Simulation summary

1. CsMgSbBr6 (space group P312), at 6 GPa: BEEF-vdW (remark: without LO-TO splitting) ω$_{max}$(Γ) 283 1/cm
2. Hf$_4$Au$_4$InGa$_3$ (space group P$\bar{4}$3m), at 3 GPa: r2SCAN+D3(BJ) mean atomic volume 19.9 Å³ per atom
3. RhPSe (space group P2$_1$3): PET-OMAD-S (machine-learned potential) Hill shear modulus 89.41 GPa, polycrystalline Young's modulus (Hill) 224.0 GPa, elastic constant C$_{11}$ 306.1 GPa, elastic constant C$_{12}$ 73.19 GPa, elastic constant C$_{44}$ 74.84 GPa, Poisson's ratio (Voigt–Reuss–Hill average) 0.253
4. LiKAl2S4 (space group I-4): GGA-PBEsol mean atomic volume 22.1 Å³ per atom
5. lautite (CuAsS) (space group Pnma): PET-OMat-S (machine-learned potential) mean atomic volume 19.7 Å³ per atom; vs measured: volume 19.37 Å³/atom (diffraction)
6. Sb$_4$AlNAs$_4$ (space group I$\bar{4}$), +0.5% uniaxial strain along [110]: GGA-PBEsol lowest zone-centre optic mode frequency (negative when imaginary) 48.91 1/cm
7. Cs$_2$LiAlCl$_6$ (space group Fm$\bar{3}$m), at 1.5 GPa: GW (G0W0 from HSE06) calculated direct band gap 7.128 eV
8. Ga$_3$AlN$_2$P$_2$ (space group Cm), -0.75% uniaxial strain along [010]: r2SCAN meta-GGA lowest zone-centre optic mode frequency (negative when imaginary) 87.26 1/cm
9. YCd (space group R$\bar{3}$m): DFT-LDA electronic DOS in a window of about ±0.4 eV centered on the Fermi energy 0.963 states/eV per atom
10. AlSb (space group P42/mnm), -0.5% uniaxial strain along [110]: SCAN+rVV10 strain energy 0.133 meV per atom, uniaxial stress σ (positive in tension) -0.267 GPa
11. Ti2ZnGa (space group P4/mmm): r2SCAN+rVV10 mean atomic volume 15.2 Å³ per atom
12. TlScCl$_2$F$_4$ (space group C2/m): GGA-PBEsol (remark: doubtful) conduction-band effective mass 0.98 m_e